Calculated properties

At the r2SCAN+rVV10 level, GeSi3C3Sn (space group P3m1, No. 156) (under 1.5 GPa) shows a volume of 13.8 Å³ per atom.
According to HSE06, NiVBiO6 (space group Cc, No. 9) has a magnetization M of 0.22 μB/atom.
At the PBEsol level, 19H-SiC (space group P3m1, No. 156) (uniaxial strain ∥ [0001]: +4.5%, transverse dimensions constant) shows an avg. NN distance r_NN of 1.901 Å, a smallest first-neighbour distance of carbon of 1.900 Å and a maximum first-shell bond length around carbon of 1.965 Å.
According to PBEsol, WTeMo2O12 (space group P4, No. 75) (-2.25% (100) biaxial strain, out-of-plane dimension fixed) (remark: doubtful) has a hole effective mass m_h* harmonically averaged over directions of 1.774 m₀.
At the MS2 level, B2AlP2Sb (space group P3m1, No. 156) shows an electron effective mass m* of 0.36 m₀.
According to r2SCAN, a 2D sheet of MnFeP2S6 has a work function Φ of 5.33 eV.
According to vdW-DF, La3ScO6 (space group Pm, No. 6) (fixed La3YO6 cell) has a calculated electronic band gap of 3.68 eV.
At the r2SCAN level, TiVCSi (space group R3m, No. 160) shows a density of 4.720 g/cm3, an avg. NN distance r_NN of 2.192 Å, a cell length a of 2.966 Å, a unit cell dimension c of 19.24 Å and an average of the 3 shortest interatomic distances from the Ti site of 2.085 Å.
According to PBEsol, GeSi2O6 (space group C2, No. 5) (biaxially strained by +1.2% in the (001) plane) has a cell length a of 8.763 Å, a unit-cell edge length b of 4.978 Å, a unit cell dimension c of 5.481 Å, a density of 3.123 g/cm3, an avg. NN distance r_NN of 1.635 Å and a smallest first-neighbour distance of germanium of 1.740 Å.
According to PBE, a sheet of BiAsSeTe2 (on the lattice of BiInSeTe2) (remark: doubtful) has an electron affinity χ of 4.94 eV.
According to r2SCAN, ordered Sn0.4Si0.6 (space group C2/m, No. 12) has a volume of 25.3 Å³ per atom.
At the WC level, a 2D sheet of NbSe2 shows a work function Φ of 4.94 eV.
According to PET-OMAD-S (machine-learned potential), KHgSb (space group P63/mmc, No. 194) (uniaxially strained by -4.5% along [1-100]) has an elastic strain energy of 14.54 meV/atom and a σ (uniaxial, tension positive) of -2.913 GPa.
In experiments on unstrained LaCuOS (ZrCuSiAs type, P4/nmm), the band gap is 3.1 eV. According to WC, LaCuOS (space group P4/nmm, No. 129) (biaxially strained by -1% in the (001) plane) has a calculated minimum direct band gap of 1.571 eV.
As measured, unstrained AgGaSe2 (I-42d) has a volume of 24.42 Å³/atom (diffraction). At the PBE level, chalcopyrite AgGaSe2 (space group I-42d) (-2.4% biaxial strain in the (001) plane) shows a volume of 25.4 Å³ per atom.
At the PBEsol level, PbZnTe2 (space group R-3m, No. 166) shows a density of 7.931 g/cm3, an avg. NN distance r_NN of 2.952 Å, a cell length a of 4.236 Å, a unit cell dimension c of 21.33 Å and an average of the 6 shortest interatomic distances from the Zn site of 2.872 Å.
At the EAM (force field) level, TiWAl2 (space group Pmmm) (+4.5% shear strain between [001] and [010]) shows an elastic strain energy of 3.757 meV/atom and a τ of 1.533 GPa.
At the PBE level, CdSiP2 (space group P3m1, No. 156) shows a density of states N(E) averaged over approximately E_F ± 0.2 eV of 0.332 states/eV per atom and an average Fermi velocity of 3.834 10⁵ m/s.
According to PBEsol, Fe3CoNi8 (space group Pmmm, No. 47) has a volume of 10.6 Å³ per atom.
According to PBEsol, LaN3O6 (space group R3m) (-2.4% biaxial strain in the (0001) plane) (remark: doubtful) has a hole effective mass m_h* harmonically averaged over directions of 2.378 m₀.
At the SevenNet-0 (machine-learned potential) level, Ge11Sn (space group Cm, No. 8) shows a bulk elastic modulus of 42 GPa.
At the PET-OMAD-S (machine-learned potential) level, AlB2-type NbB2 (biaxially strained by -1.2% in the (0001) plane) shows a volume of 9.0 Å³ per atom.
According to PBE, VTaCSi (space group R3m) has a volume of 12.9 Å³ per atom.
According to WC, ordered Sn0.1Ge0.9 (space group R3m, No. 160) has a volume of 24.7 Å³ per atom.
According to PBE+U, Sr5V2InO10 (space group I4/mmm, No. 139) has a calculated E_CBM − E_VBM over the mesh k-points only (may exceed the true E_g, taken as 0 if below 0.1 eV) of 0.00 eV.
At the PBE level, HfZrGe2O8 (space group I-4, No. 82) (biaxially strained by +3% in the (100) plane) shows a volume of 11.0 Å³ per atom.
At the WC level, B2 AuCd (+1% (110) biaxial strain, out-of-plane dimension fixed) shows a density of states N(E) averaged over approximately E_F ± 0.2 eV of 0.252 states/eV per atom and an average Fermi velocity of 14.98 10⁵ m/s.
According to MACE-MPA-0 (machine-learned potential), GdGaO3 (space group R3c) has a formation energy from the elements of -2.77 eV/atom.
According to SevenNet-l3i5 (machine-learned potential), Cd8S2Se3Te3 (space group Pmm2, No. 25) has a minimum optical phonon frequency ω_min at the Γ point (imaginary modes negative) of -97.57 cm⁻¹.
According to r2SCAN, a 2D sheet of CrOBr (fixed CrOCl cell) has an E_vac − E_VBM of 5.96 eV.
At the PBE level, ordered Ge0.25Si0.75O2 (space group C2/m, No. 12) shows an electron effective mass m* of 0.42 m₀.
According to SevenNet-0 (machine-learned potential), MgZnGe2O6 (space group R3, No. 146) (uniaxially strained by +0.8% along [0001]) has a volume of 10.3 Å³ per atom.